DFT results

Calculations on a two-dimensional (2D) nanosheet of Bi2PbTe4 (two layers, parallel, Te over Bi) with rev-vdW-DF2 yield an electron affinity of 4.55 eV. Calculations on a two-dimensional (2D) nanosheet of indium(II) sulfide (two layers, turned 180°, S over a hollow) with PBE+D3(BJ) yield a binding energy of the two layers of 0.285 J/m². Calculations on lanthanum digermanide (P6/mmm, No. 191) with r2SCAN yield a volume of 24.2 Å³ per atom. With LDA, we obtain for a sheet of FeBr2 a work function of 5.38 eV. With PBE, we obtain for NbTaLiKO6 (R3, No. 146) (1 + 1 superlattice) (remark: doubtful: it includes the strain energy of another functional's geometry) an energy of formation of -2.56 eV per atom. Calculations on a sheet of GaSe (two layers, parallel, Se over Se) with LAK yield an ionization potential of 5.88 eV. Calculations on magnesium metastannate (R3m, No. 160) with PBEsol yield a mean electron mass of 0.23 electron masses. Calculations on a sheet of GeC (two layers, turned 180°, C over Ge) with PBEsol yield a theoretical band gap of 1.86 eV. With r2SCAN, we obtain for IrPtCo2Si4 (Pm) (1 + 1 superlattice) (remark: doubtful: it includes the strain energy of another functional's geometry) an energy of formation of -0.58 eV per atom. Calculations on Ga2Al2SiCO2 (P3m1) (2 + 2 superlattice) with MACE-MPA-0 (machine-learned potential) (remark: doubtful: it relaxed to a cell whose proportions differ from the given one's by over 8%) yield an energy of formation of -0.69 eV per atom. Calculations on a two-dimensional (2D) nanosheet of Si3H (two layers, parallel, H over a hollow) with rev-vdW-DF2 yield an electron affinity of 3.94 eV. Calculations on Ta (Im-3m) with PET-MAD-S 1.6 (machine-learned potential) yield a volume of 18.1 Å³ per atom. Experiment gives Ta (Im-3m) a volume of 18.06 Å³/atom (diffraction). With rigid-ion Morse (force field), we obtain for MgZnO2 (P3m1) (1 + 1 superlattice) a volume of 11.8 Å³ per atom. With r2SCAN, we obtain for ScBN2 (P3m1, No. 156) a theoretical band gap of 2.36 eV. With r2SCAN, we obtain for fcc cobalt metal a volume of 10.9 Å³ per atom. As measured, it has a volume of 11.13 Å³/atom (diffraction). Calculations on GeSiAs2O (Cc, No. 9) with PBEsol yield a mean electron mass of 0.35 electron masses.